Computed values

PBEsol predicts that CrNiPd6 (P4/mmm) (remark: not the ground state; doubtful) has a S-wave velocity of the polycrystalline material of 2.576 km s⁻¹ and an elastic Debye temperature θD of 358.2 K.

CHGNet 0.3.0 (machine-learned potential) gives V2MoO6 (vanadium molybdenum oxide) (P-31m) (+2.4% isotropic strain within the (0001) plane) a mean atomic volume of 11 Å3/atom.

HSE06+D3 gives C12H10Cl2ZnN2O4 (P-1) (uniaxial strain ε = -3% along [100]) a mean atomic volume of 10 Å3/atom.

PBEsol predicts that B2CS (I-42d) has a calculated direct band gap of 1.166 eV.

revTPSS gives NbMo7 (P4/mmm) a mean atomic volume of 16 Å3/atom.

SCAN gives ordered Sr0.5Ca0.5Se2 (C2/m) (remark: doubtful: it includes the strain energy of another functional's geometry) a ΔHf of -1.4 eV per atom.

HSE06 predicts that intermetallic RuIn3 (P4_2/mnm) (uniaxial strain ε = -0.5% along [100]) has a calculated bandgap of 0.6 eV.

r2SCAN predicts that Al6AsP5 (Cm) (+2% uniaxial strain along [001]) has an average electron effective mass of 0.33 mₑ.

PET-OMat-S (machine-learned potential) gives intermetallic Sc3Pt2In (P4/mmm) a ΔHf of -1.0 eV per atom.

PBEsol predicts that intermetallic VCo3Pd2 (C2/m) (remark: doubtful) has a magnetic moment per atom of 0.5 μB/atom.

PBEsol predicts that ordered In0.6Al0.4P (R-3m) has a density of electronic states g(E) within roughly 0.2 eV on either side of the Fermi level of 0.472 states/eV per atom.

HSE06 gives CoGa2S4 (P-3m1) a magnetic moment per atom of 0.1 μB/atom.

TM gives HgMg5Se4Te2 (P3m1) a ΔHf of -0.9 eV per atom.

PET-MAD-S 1.6 (machine-learned potential) gives Ga6AlSb3As4 (Imm2) a mean atomic volume of 25 Å3/atom.

PBEsol gives BaHfPb2O6 (F-43m) an onset energy of strong light absorption (abs. coeff. 10/μm) of 3.353 eV, a power reflection coefficient at 589 nm of 20.28 %, a real part of the complex refractive index at 589 nm of 2.639, an imaginary part of the refractive index at 589 nm of 0.000, a real part of the complex refractive index at 193 nm of 2.157 and an imaginary part of the refractive index at 193 nm of 1.149.

EV93 predicts that Sc3Y2Ga2N7 (scandium yttrium gallium nitride) (R3m) (-2.4% isotropic strain within the (0001) plane) has a reciprocal of the direction-averaged inverse hole effective mass of 0.590 mₑ.

PBEsol gives intermetallic AuAl (Cmmm) a density of electronic states g(E) within roughly 0.2 eV on either side of the Fermi level of 0.206 states/eV per atom and an average vF of 12.99 10⁵ m/s.

SevenNet-0 (machine-learned potential) gives intermetallic CrAg7 (I4/mmm) (remark: not the ground state) an elastic Debye temperature θD of 179.5 K.

optB88-vdW predicts that IrGe (iridium germanide) (P6_3/mmc) has a density of electronic states g(E) within roughly 0.2 eV on either side of the Fermi level of 0.376 states/eV per atom, an average vF of 7.863 10⁵ m/s and a ΔE (vs. Pnma phase) of 36.10 meV atom⁻¹.

PBEsol gives La2Fe4AsPN2 (Amm2) (spins ferromagnetic) a ΔHf of -0.9 eV per atom.

rVV10 predicts that Sn4TeS7 (P3m1) (remark: doubtful) has a reciprocal of the direction-averaged inverse hole effective mass of 0.495 mₑ.

SevenNet-l3i5 (machine-learned potential) predicts that Be2Si2NAs3 (C2) has a bulk modulus of 91 GPa.

HSE06 gives Sr2Fe3O3S2 (Pbam) a largest on-site spin moment of 3.597 μ_B. As measured, it has an ordered moment of 3.75 μB (for Fe, 2 K, neutron powder diffraction).

PBEsol predicts that CsK2Cu3C6 (cesium potassium copper carbide) (C2/m) has a mean atomic volume of 24 Å3/atom.